First-principles data

Calculations on In2SiSTe2 (P3m1) with SevenNet-0 (machine-learned potential) (remark: without LO-TO splitting) yield a highest phonon wavenumber at q = 0 (without LO–TO splitting) of 222 cm⁻¹.
With DFT-r2SCAN, we obtain for Cu1 Li1 Mg1 S4 Sn1 (I-4) (+3% biaxial strain in the (001) plane, other dimensions held) (remark: without LO-TO splitting) a highest phonon wavenumber at q = 0 (without LO–TO splitting) of 328 cm⁻¹.
With DFT-PBEsol, we obtain for Au4AgSn3 (Pmm2) (+2% uniaxial strain along [001], other dimensions held) (remark: without LO-TO splitting) a highest phonon wavenumber at q = 0 (without LO–TO splitting) of 171 cm⁻¹.
Calculations on Mo1 Ni5 (Cmmm) with SevenNet-0 (machine-learned potential) (remark: without LO-TO splitting) yield a highest phonon wavenumber at q = 0 (without LO–TO splitting) of 279 cm⁻¹.
With rVV10, we obtain for Nb1 O5 V1 (P4/nmm) (remark: without LO-TO splitting) a highest phonon wavenumber at q = 0 (without LO–TO splitting) of 902 cm⁻¹.
With DFT-r2SCAN, we obtain for ordered In0.75Al0.25P0.25As0.75 (Pmm2) (at 2 GPa) (remark: without LO-TO splitting) a highest phonon wavenumber at q = 0 (without LO–TO splitting) of 395 cm⁻¹.
With DFT-PBEsol, we obtain for Al6 As1 N2 P3 (P3m1) (remark: without LO-TO splitting) a highest phonon wavenumber at q = 0 (without LO–TO splitting) of 713 cm⁻¹.
With DFT-r2SCAN, we obtain for Hf1 Mn1 Rh1 Ru1 (F-43m) (remark: without LO-TO splitting) a highest phonon wavenumber at q = 0 (without LO–TO splitting) of 209 cm⁻¹.
With DFT-r2SCAN, we obtain for delafossite ScCuO2 (R-3m) (remark: without LO-TO splitting) a highest phonon wavenumber at q = 0 (without LO–TO splitting) of 700 cm⁻¹.
Calculations on Hf3NbC4 (Pmmm) with DFT-r2SCAN (remark: without LO-TO splitting) yield a highest phonon wavenumber at q = 0 (without LO–TO splitting) of 685 cm⁻¹.
Calculations on Cd1 Se1 Te2 Zn2 (P2) (+2.4% uniaxial strain along [010], other dimensions held) with Stillinger-Weber (force field) (remark: doubtful: it relaxed to a cell whose proportions differ from the given one's by over 8%; without LO-TO splitting) yield a highest phonon wavenumber at q = 0 (without LO–TO splitting) of 262 cm⁻¹.
With DFT-PBEsol, we obtain for I6 La1 Na2 Tl1 (R3) (at 3 GPa) (remark: without LO-TO splitting) a highest phonon wavenumber at q = 0 (without LO–TO splitting) of 190 cm⁻¹.
With DFT-PBEsol, we obtain for Ge1 Mg2 P4 Pb1 (I-4) (remark: without LO-TO splitting) a highest phonon wavenumber at q = 0 (without LO–TO splitting) of 374 cm⁻¹.
With PET-OMAD-S (machine-learned potential), we obtain for Mg1 Nb2 Ni3 (P4/mmm) (remark: without LO-TO splitting) a highest phonon wavenumber at q = 0 (without LO–TO splitting) of 282 cm⁻¹.
With DFT-PBEsol, we obtain for cubic perovskite SrFeO3 (remark: without LO-TO splitting) a highest phonon wavenumber at q = 0 (without LO–TO splitting) of 539 cm⁻¹. As measured, it has a highest zone-centre phonon of 559 cm⁻¹ (cubic perovskite, 300 K, far-infrared ellipsometry).
With DFT-r2SCAN, we obtain for ordered Al0.75Ga0.25P0.5As0.5 (Amm2) (-1.6% uniaxial strain along [100]) (remark: without LO-TO splitting) a highest phonon wavenumber at q = 0 (without LO–TO splitting) of 425 cm⁻¹.
Calculations on Be2 Cd1 S1 Se2 (Cmc21) (on the lattice of Be2ZnSSe2) with DFT-PBEsol (remark: without LO-TO splitting) yield a highest phonon wavenumber at q = 0 (without LO–TO splitting) of 607 cm⁻¹.
Calculations on Li2 O1 (Pnma) with r²SCAN+D4 (remark: without LO-TO splitting) yield a highest phonon wavenumber at q = 0 (without LO–TO splitting) of 692 cm⁻¹. In experiments on Li2 O1 (antifluorite, Fm-3m), the highest zone-centre phonon is 520 cm⁻¹ (powder, Raman spectroscopy).
With DFT-HSE06, we obtain for β-MgAgSb (P4/nmm) (remark: without LO-TO splitting) a highest phonon wavenumber at q = 0 (without LO–TO splitting) of 211 cm⁻¹.
Calculations on ordered Zn0.5Cd0.5GeAs2 (I-4) with DFT-PBEsol (remark: without LO-TO splitting) yield a highest phonon wavenumber at q = 0 (without LO–TO splitting) of 264 cm⁻¹.
Calculations on La6Ga2NO (Fm-3m) with DFT-PBEsol (remark: without LO-TO splitting) yield a highest phonon wavenumber at q = 0 (without LO–TO splitting) of 391 cm⁻¹.
With DFT-HSE06, we obtain for Mo3 Ni2 (C2/m) (remark: without LO-TO splitting) a highest phonon wavenumber at q = 0 (without LO–TO splitting) of 275 cm⁻¹.
Calculations on Cu2 Ge1 S2 Te1 (Imm2) (+2% uniaxial strain along [010]) with DFT-r2SCAN (remark: without LO-TO splitting) yield a highest phonon wavenumber at q = 0 (without LO–TO splitting) of 355 cm⁻¹.
Calculations on Gd3AlC (Pm-3m) (-2.4% biaxial strain in the (001) plane) with DFT-HSE06 (remark: without LO-TO splitting) yield a highest phonon wavenumber at q = 0 (without LO–TO splitting) of 298 cm⁻¹.
Calculations on Al3 Zn1 (P-6m2) with DFT-r2SCAN (remark: without LO-TO splitting) yield a highest phonon wavenumber at q = 0 (without LO–TO splitting) of 303 cm⁻¹.
With GFN1-xTB (tight binding), we obtain for Pd8Ga (I4/mmm) (remark: without LO-TO splitting) a highest phonon wavenumber at q = 0 (without LO–TO splitting) of 173 cm⁻¹.
Calculations on CsKBr2 (R-3m) (at 2 GPa) with DFT-PBEsol (remark: without LO-TO splitting) yield a highest phonon wavenumber at q = 0 (without LO–TO splitting) of 140 cm⁻¹.
Calculations on PbN3Cl (P21/m) with SevenNet-l3i5 (machine-learned potential) (remark: doubtful: it relaxed to a cell whose proportions differ from the given one's by over 8%; without LO-TO splitting) yield a highest phonon wavenumber at q = 0 (without LO–TO splitting) of 2158 cm⁻¹.
With DFT (LDA), we obtain for ordered Ca0.5Ba0.5TiO3 (Amm2) (remark: without LO-TO splitting) a highest phonon wavenumber at q = 0 (without LO–TO splitting) of 801 cm⁻¹.
With DFT-HSE06, we obtain for N1 Sc6 Sn2 (Fm-3m) (remark: without LO-TO splitting) a highest phonon wavenumber at q = 0 (without LO–TO splitting) of 447 cm⁻¹.
Calculations on ordered In0.5Ga0.5S (P21/m) (+0.8% biaxial strain in the (010) plane) with MACE-MPA-0 (machine-learned potential) (remark: without LO-TO splitting) yield a highest phonon wavenumber at q = 0 (without LO–TO splitting) of 380 cm⁻¹.
Calculations on Sn1 Ti2 (I4/mmm) (+2.4% shear strain between [001] and [100]) with rev-vdW-DF2 (remark: without LO-TO splitting) yield a highest phonon wavenumber at q = 0 (without LO–TO splitting) of 254 cm⁻¹.